Computed values

At the PBEsol+DMFT level, a neutral hydrogen interstitial (H_i) in VHf3C2As2 (space group No. 156) (32-atom supercell) shows a largest local d moment surviving at long times in the paramagnet of 0.216 μB and a max. d-shell μ_inst of 1.834 μB.

According to DFT (r2SCAN), a sheet of AlOCl has a lattice constant a of 4.939 angstrom, a cell length b of 5.528 angstrom and a thickness d from the bottommost to the topmost atom of 5.496 angstrom.

According to MACE-MPA-0 (machine-learned potential), BaTiO3 (space group C2/m) has a volume of 17.1 A^3/atom. Experiment gives BaTiO3 (R3m) a volume of 12.85 Å³/atom (diffraction).

At the hybrid DFT (HSE06) level, a (10-10) thin film of cesium vanadium molybdenum oxide (CsVMo2O8) (film thickness ~15 Å) shows a computed bandgap energy of 1.24 eV.

According to hybrid DFT (HSE06), a (1 0 0)-oriented surface of Li-Ca-Bi compound LiCaBi (space group No. 62) (15.4 Å thick film) has a computed bandgap energy of 0.87 eV.

At the DFT-PBEsol level, zirconium telluride (Zr3Te) (space group No. 123) shows a ΔEf of -0.48 eV/atom.

At the HISS level, the (11-20) surface of LuTeH (space group P-6m2) (9.6 Å film) shows a computed bandgap energy of 2.39 eV.

At the DFT (r2SCAN) level, the (10-10) surface of Ti2CSb (space group P63/mmc) (13.9 Å film) shows a vacuum work function of 3.28 eV.

At the hybrid DFT (HSE06) level, a neutral silver vacancy defect (Vac_Ag) (site 1 of 2) in Ag-Sn compound Ag3Sn (space group No. 139) (32-atom supercell) shows a D(E) averaged from about 0.4 eV below to about 0.4 eV above EF of 0.226 states/eV per atom.

At the DFT-PBEsol level, a (1 1 0)-oriented surface of cesium palladium bromide (CsPdBr3) (space group No. 15) (19.0 Å thick film) shows a specific surface energy of 0.11 J/m2.

According to hybrid DFT (HSE06), the (001) surface of MoCoGe (space group Pnma) (13.9 Å film) has a computed bandgap energy of 0.00 eV.

According to HISS, iron cobalt arsenide (FeCoAs) (space group No. 189) has a D(E) averaged from about 0.4 eV below to about 0.4 eV above EF of 0.181 states/eV per atom, a spin polarization near the Fermi level of 9.95 % and a maximum atom-resolved spin moment of 3.247 μB.

According to DFT (r2SCAN), Ag4Zn2Ga5 (space group C2/m) has a lattice constant a of 19.62 angstrom, a cell length b of 2.950 angstrom, a c of 6.497 angstrom, a density ρ of 8.248 g cm⁻³, a mean distance to the closest neighbouring atom of 2.726 angstrom and a conventional-cell β of 102.7 degrees.

At the RPA@r2SCAN level, sodium tantalum niobium oxide (Na2TaNbO6) (space group No. 146) shows a ΔEf of -2.76 eV/atom.

According to hybrid DFT (HSE06), FePTe (space group No. 14) has a computed minimum direct band gap of 1.851 eV.

According to MS-B86bl, Hf substituting for Nb in NbVO5 (space group Pmn21) (12.5% Hf) has a computed maximum gap around the Fermi energy of 1.906 eV and a computed energy gap between occupied and unoccupied states of 0.000 eV.

At the r2SCAN+D3(BJ) level, a germanium atom occupying an arsenic lattice site (Ge_As) in arsenic trioxide (space group No. 5) (on 1 of 12 sublattice sites) shows a substitutional energy of 0.62 eV.

At the r2SCAN-L level, ditantalum silicide (space group No. 140) shows a D(E) averaged from about 0.4 eV below to about 0.4 eV above EF of 0.579 states/eV per atom.

At the MACE-MPA-0 (machine-learned potential) level, lanthanum iridium telluride (La6IrTe2) (space group No. 189) shows a single-crystal elastic constant C44 of 26.53 GPa, a νH of 0.318, a longitudinal sound speed in the polycrystalline material of 3.341 km s⁻¹, a polycrystalline shear wave velocity of 1.724 km s⁻¹ and a ΘD (elastic) of 184.3 K.

According to DFT (r2SCAN), a lead atom occupying an indium lattice site (Pb_In) (site 2 of 4) in indium gallium aluminum antimonide (In4GaAlSb6) (space group No. 25) (on 1 of 8 sublattice sites) has a substitutional energy of 0.27 eV.

At the DFT (r2SCAN) level, a lanthanum atom occupying a barium lattice site (La_Ba) in barium oxide (space group No. 136) (on 1 of 16 sublattice sites) (remark: doubtful) shows a cell spin magnetic moment of 0.250 μB and a maximum atom-resolved spin moment of 0.006 μB.

According to hybrid DFT (HSE06), orthorhombic CuSrO2 has a D(E) averaged from about 0.4 eV below to about 0.4 eV above EF of 0.130 states/eV per atom.

At the DFT (r2SCAN) level, Mg2GeSi2O8 (space group No. 12) shows a density ρ of 3.743 g cm⁻³, a mean distance to the closest neighbouring atom of 1.709 angstrom, a lattice constant a of 12.12 angstrom, a cell length b of 2.945 angstrom, a c of 9.328 angstrom and a conventional-cell β of 125.5 degrees.

At the r2SCAN+rVV10 level, SnTiPbBaO6 (space group No. 47) (remark: doubtful) shows an average electron effective mass of 0.40 m₀.